Simulation summary

At the r2SCAN level, Nb2PtS5 in C2/m shows a calculated band gap Eg of 0.00 eV.
At the HSE06 level, Cu6PS5Br in R3c shows a calculated direct gap Eg^dir of 1.96 eV and a calculated Eg (with SOC) of 1.95 eV. In experiments on Cu6PS5Br (F-43m), the band gap is 2.2 eV (powder, UV-vis-NIR diffuse reflectance).
According to r2SCAN + SOC, RbKPb2F6 in Amm2 has an energy separation of the spin-split valence bands of 18 meV, a coefficient α of the SOC-induced valence-band spin splitting of 0.33 eV Å, a spin splitting ΔCB of 210 meV and a spin-splitting coefficient α for conduction electrons of 1.2 eV Å.
At the r2SCAN+U level, Rb3LiCo2F9 in P-1 shows an atomic volume of 13.7 Å³ per atom.
At the r2SCAN level, Mg2Pd2Si3 in C2/m shows a bulk modulus of 117 GPa.
At the r2SCAN level, LaRhAs in P63/mmc shows a DOS at EF of 0.79 per eV per atom.
At the r2SCAN level, ScTaPd14 in P4/mmm shows an average Bader charge of Sc of 1.66 e, an average Bader charge of Ta of 1.67 e and an average Bader charge of Pd of -0.24 e.
At the r2SCAN shifted to the HSE06 gap level, orthorhombic scandium tungstate shows an absorption threshold for vertical transitions at α = 1 μm⁻¹ of 5.89 eV, a calculated onset–gap separation (E_onset − E_gap) of 0.12 eV, an absorption threshold for vertical transitions at α = 10 μm⁻¹ of 6.10 eV, a linear absorption coefficient (direct transitions, 589 nm) of 0.00 per μm and an ideal solar cell efficiency for a 0.5 μm thick absorber with direct absorption only of 0.0 %.
According to r2SCAN, ZrRh2Cu in Fm-3m has a volume-normalized absorption cross section of a small nanosphere in water (400–700 nm) of 12 μm²/μm³ and a volume-normalized absorption cross section of a small nanosphere in water (700–1350 nm) of 4.1 μm²/μm³.
At the r2SCAN+U level, Ba2YTi3O8 in P4/mmm shows a Ba 5p electron count per atom (filled states) of 5.9, an occupied Ba 5p band center relative to the Fermi level of -13.70 eV, an Y 4d electron count per atom (filled states) of 1.4, an occupied Y 4d band center relative to the Fermi level of -5.10 eV, a Ti 3d electron count per atom (filled states) of 2.2 and an occupied Ti 3d band center relative to the Fermi level of -4.55 eV.
At the r2SCAN+U+rVV10 level, C4H12CoO9 in Cc shows a bulk modulus of 25 GPa.
According to r2SCAN, Gd5C6Cl3 in C2/m has a DOS at EF of 0.24 per eV per atom.